Calculated properties

When InGaV<sub>2</sub>O<sub>6</sub> in P-6m2 is calculated with r2SCAN+U (remark: the magnetic order is undecided), the max. atomic moment is 1.66 μB, the net magnetization is 0.41 T and the energy by which FM order is favored over the best competing order is 0.0 meV per magnetic atom.

We ran DFT-r2SCAN on orthorhombic CaGeO<sub>3</sub> perovskite and found that its formation energy per atom is -2.47 eV per atom. When CaGeO3 (P-1) is measured, the formation enthalpy is -1280 kJ/mol (298 K, thermochemical tables).

We ran DFT-r2SCAN on the (0001) alpha-Ga<sub>2</sub>O<sub>3</sub> surface and found that its specific surface energy is 1.23 J/m^2.

When FeSb<sub>3</sub>O<sub>6</sub> in P2<sub>1</sub>/c is calculated with r2SCAN+U+rVV10, the net magnetic moment μ is 0.00 Bohr magnetons per atom.

When Ti<sub>3</sub>W<sub>4</sub>B<sub>8</sub> in P4<sub>2</sub>mc is calculated with DFT-r2SCAN, the bulk elastic modulus is 307 GPa.

We ran DFT-r2SCAN on PtInSi2 in P21/m and found that its density is 8.01 g/cc, its energy relative to competing phases is 49 meV per atom, its cohesion energy is 4.71 eV per atom and its total DOS at the Fermi energy is 0.23 per eV per atom.

We ran DD-r2SCANH with spin-orbit coupling on Ruddlesden-Popper Ba<sub>3</sub>Zr<sub>2</sub>S<sub>7</sub> in P4<sub>2</sub>/mnm and found that its computed energy gap is 1.88 eV. Experiment gives it a band gap of 1.28 eV (single crystal, 295 K, photoluminescence peak).

When Fe<sub>3</sub>CoAl<sub>6</sub> in P4/mmm is calculated with DFT-r2SCAN (remark: the magnetic order is undecided), the net magnetic moment μ is 0.07 Bohr magnetons per atom.

When Ba<sub>2</sub>MoSnAs<sub>4</sub> in P2<sub>1</sub> is calculated with DFT-r2SCAN, the formation energy per atom is -0.64 eV per atom.

We ran r2SCAN+rVV10 on B<sub>7</sub>Se<sub>3</sub> in C2/m and found that its formation energy per atom is -0.05 eV per atom.

We ran DFT-r2SCAN on MnFeSi in Pnma (no spin) and found that its cell volume per atom is 10.9 Å^3/atom.

When Na<sub>15</sub>Sn<sub>4</sub>ReO<sub>18</sub>F<sub>2</sub> in P-1 is calculated with GW (G0W0@HSE06), the computed energy gap is 5.25 eV.